Simulation summary

compound  symmetry  system  theory  remark  result  expt.
cubic KEuHfNbO6  F-43m, #216  -  r²SCAN  -  net spin moment 0.70 Bohr magnetons per atom  -
monoclinic LaAlTa2S8  Cm, #8  -1% isotropic strain within the (001) plane  r²SCAN  -  calculated band gap 1.16 eV  -
cubic iridium monosilicide  Pm-3m, #221  -  PW91  doubtful: the cell is unstable against strain in DFT  elastic stiffness c11 119.0 GPa; elastic stiffness c12 305.0 GPa; elastic stiffness c44 83.68 GPa  -
PtPdCo2  C2/m  -  PBEsol  -  mean Co-site bond distance (CN = 12) 2.633 Å  -
NaLiTaNbO6  R3  -  PW91  -  calculated direct band gap 3.248 eV  -
tetragonal TaTiN2  P4/mmm, #123  +2.4% (001) biaxial strain, out-of-plane dimension fixed  LDA  -  N(E) within ~0.2 eV of EF 0.440 states/eV per atom; average electron speed at the Fermi level 8.382 10⁵ m/s; E(ε) − E(0) 29.14 meV atom⁻¹; average in-plane stress (tensile positive) 18.74 GPa  -
orthorhombic copper antimony disulphide  Pnma, #62  shear strain of +5.4% between the [100] and [001] directions  GLLB-SC  -  calculated direct band gap 1.912 eV  unstrained CuSbS2 (Pnma): smallest direct gap = 1.6 eV (300 K, optical absorption)
orthorhombic ordered Ge0.5Si0.5O2  C222_1, #20  +2% uniaxial strain parallel to [001]  PBEsol  -  me* 0.53 m_0  -
cubic Ba2BiTaO6  Fm-3m, #225  +1% isotropic strain within the (110) plane  HSEsol  -  calculated band gap 3.55 eV  Ba2BiTaO6 (R-3): band gap = 3.2 eV (film, 40 nm, optical absorption)
T′-La2PdO4  -  at a pressure of 4 GPa  r²SCAN+rVV10  doubtful  N(E) within ~0.2 eV of EF 0.258 states/eV per atom  -
tetragonal ordered Sn0.0625Ge0.0625Si0.875  P-42m, #111  -  GFN1-xTB (tight binding)  -  lowest zone-center optical phonon frequency (negative if imaginary) 68.22 1/cm  -
rhombohedral ordered MnZr0.5Ti0.5O3  R3, #146  +3.6% isotropic strain within the (0001) plane  PBEsol  not the ground state  net spin moment 1.00 Bohr magnetons per atom  -